Simulation summary

Mg3Sc3Pt2 in P-62m | HSE06 hybrid DFT | cell volume per atom 20.5 Å³/atom
CaGa2O4 in P21 | DFT (PBEsol) | cell volume per atom 13.4 Å³/atom; vs observed: CaGa2O4 (P21/c): volume 13.29 Å³/atom (diffraction)
orthorhombic Zr₂Nb₂CoIrSi₄ in C222 | HSE06 hybrid DFT (remark: doubtful) | cell volume per atom 16.3 Å³/atom
wolframite-type scandium niobate, uniaxial [001] strain of -2% | r2SCAN+SOC | cell volume per atom 11.5 Å³/atom
monoclinic NaLiSrBr₄ in Cm, at p = 3 GPa | HSE06 hybrid DFT | cell volume per atom 27.3 Å³/atom
InBPSb in R3m | SG4 | cell volume per atom 20.4 Å³/atom
trigonal ZrTa₂Rh₉ in P3̄m1, uniaxial [112̄0] strain of +2% | HSE06 hybrid DFT | cell volume per atom 14.6 Å³/atom
orthorhombic Ni₂In₃Sn in Fmm2 | PET-OMat-S (machine-learned potential) | cell volume per atom 18.9 Å³/atom
Ge2InSbSe5 in R3m | DFT-LDA | cell volume per atom 23.7 Å³/atom
trigonal RbFeO₆Cl in P312 | MACE-MPA-0 (machine-learned potential) | cell volume per atom 16.1 Å³/atom
orthorhombic calcium magnesium silicide (CaMgSi) in Pnma | r2SCAN meta-GGA | cell volume per atom 22.8 Å³/atom; vs observed: volume 22.93 Å³/atom (296 K, diffraction)
B2 AuMg in Pm-3m, +2.25% biaxial strain in the (001) plane | EAM (force field) | cell volume per atom 18.9 Å³/atom; vs observed: unstrained AuMg (Pm-3m): volume 17.31 Å³/atom (diffraction)
monoclinic Fr₂CsK₃Br₆ in C2/m | PET-MAD-S 1.6+D3(BJ) (machine-learned potential) | cell volume per atom 42.1 Å³/atom
orthorhombic LaScPt₂ in Amm2 | r2SCAN meta-GGA | cell volume per atom 22.0 Å³/atom
rhombohedral Ga₃Al₄P₆Bi in R3m | DFT (PBEsol) | cell volume per atom 21.6 Å³/atom
triclinic SbAs₃O₄F₄ in P1 | SevenNet-l3i5+D3(BJ) (machine-learned potential) | cell volume per atom 17.1 Å³/atom
TiTa2Si2 in P4/mbm | r2SCAN+rVV10 | cell volume per atom 15.3 Å³/atom
orthorhombic silicon carbide (SiC) in I2₁2₁2₁, at p = 10 GPa | SevenNet-l3i5+D3(BJ) (machine-learned potential) (remark: doubtful: it relaxed to a cell whose proportions differ from the given one's by over 8%) | cell volume per atom 10.3 Å³/atom; vs observed: SiC (27-layer polytype, R3m) at ambient pressure: volume 10.34 Å³/atom (diffraction)
body-centered cubic barium | PET-OMat-S (machine-learned potential) | cell volume per atom 63.9 Å³/atom; vs observed: volume 62.50 Å³/atom (5 K, diffraction)
monoclinic Ca₄Pd₄MgZn in C2/m | HSEsol+SOC | cell volume per atom 21.6 Å³/atom
orthorhombic TiZrW₂N₄ in Amm2 | SG4 | cell volume per atom 10.3 Å³/atom
Mn2Hg2SeTe3 in P3m1 | MACE-MPA-0 (machine-learned potential) (remark: not the ground state) | cell volume per atom 33.7 Å³/atom
orthorhombic MgCd₂ZnTe₄ in Pmm2 | HSE06 hybrid DFT | cell volume per atom 33.3 Å³/atom
cubic Sr₈IrRu₃ in Pm3̄m | OFR2 | cell volume per atom 30.8 Å³/atom